DFT results

Si<sub>2</sub>CSn in Fmm2, orthorhombic, -3% biaxial strain in the (010) plane
functional: r2SCAN meta-GGA
strain energy per atom: 24.71 meV/atom
⟨σ<sub>∥</sub>⟩ (tension positive): -7.282 GPa

KLuTe<sub>2</sub> in R-3m, rhombohedral
functional: DFT (PBEsol)
Debye temperature from elastic constants: 187.4 K

Ga<sub>3</sub>AlBP<sub>5</sub> in Imm2, orthorhombic
functional: DFT (PBEsol)
remark: doubtful
⟨ε<sub>∞</sub>⟩: 10.66
average lattice thermal conductivity at room temperature: 27.40 W/(m·K)
orientation-averaged phonon thermal conductivity at room temperature for isotopically pure material: 28.49 W/(m·K)
long-wavelength refractive index n<sub>∞</sub> averaged over polarisation directions: 3.265

Ga<sub>4</sub>AlN<sub>5</sub> in R3m, rhombohedral
functional: DFT (PBEsol)
reciprocal of the direction-averaged inverse hole effective mass: 0.455 m_e

Ti<sub>2</sub>PdSi<sub>2</sub> in P4/mbm, tetragonal
functional: PET-OMat-S (machine-learned potential)
ΔH<sub>f</sub>: -0.80 eV/atom

Cr3Si-type Nb<sub>3</sub>Sb, at 8 GPa
functional: PET-OMAD-S (machine-learned potential)
longitudinal wave velocity of the polycrystalline aggregate: 5.845 km/s
v<sub>t</sub> (polycrystal): 3.161 km/s
Debye temperature from elastic constants: 406.9 K
experiment: Nb3Sb (Pm-3n) at ambient pressure: Debye temperature 345 K (by calorimetry)

Sr<sub>2</sub>CuO<sub>4</sub> in I4/mmm, tetragonal, at 8 GPa
functional: HSE06 hybrid DFT
computed band gap E<sub>g</sub>: 0.00 eV

K₂AgCuTe₂ in P-6m2
functional: PET-MAD-S 1.6+D3(BJ) (machine-learned potential)
ΔH<sub>f</sub>: -0.72 eV/atom